DFT results

compound; symmetry; case; functional; remark; net moment [μB per atom]; observed
CuNiCo; P3m1; uniaxial ε_[112̄0] = -2.4%, ε⊥ = 0; PBE; -; 0.72; -
MgFe₂O₄ (magnesium ferrite); I4₁/amd; -; PBE; -; 0.00; MgFe2O4 (spinel, Fd-3m): saturation moment per atom = 0.157 μB
rutile molybdenum(IV) oxide; -; -; HSE06; -; 0.67; -
Tl₁₂Cr₂Mo; Cm; -; PBE; -; 0.38; -
NbFeSe₄; P6̄m2; ε_biax = -2.4% in the (0001) plane; r2SCAN; -; 0.30; -
V₄LiNaO₈; F4̄3m; keeping the NaLiTi₄O₈ lattice; PBE; -; 0.43; -
Ni₃Mn₃AsP₂; P6̄2m; -; optB88-vdW; not the ground state; 0.82; -
Cu₃Ru₅; Im3̄m; at a pressure of 8 GPa; PBEsol; -; 0.37; -
Pb₂FeTaO₆ (lead ferrotantalate); Fm3̄m; -; vdW-DF-C09; -; 0.50; -
NiPtCoFe; Pmm2; uniaxial ε_[010] = +1.6%, ε⊥ = 0; PBEsol; -; 1.37; unstrained NiPtCoFe (alloy, Fm-3m): saturation moment per atom = 1.452 μB (50 K, isothermal magnetization)
Sr₂CuWO₆ (strontium copper tungstate); Fm3̄m; at a pressure of 2 GPa; r2SCAN; -; 0.10; -
CuRh₂; I4/mcm; -; LDA (VWN); -; 0.16; -
TiYSc2O6; R32; -; r2SCAN; -; 0.10; -
half-Heusler MnNiSb; F4̄3m; uniaxial ε_[001] = +2.4%, ε⊥ = 0; PBE; -; 1.33; unstrained MnNiSb (cubic, F-43m): saturation moment per atom = 1.31 μB (low temperature)
Gd2SnSi2; P4/mbm; -; PBE+U; -; 0.00; -
Nb₂TiHfO₈; I4̄2m; -; PBE; -; 0.17; -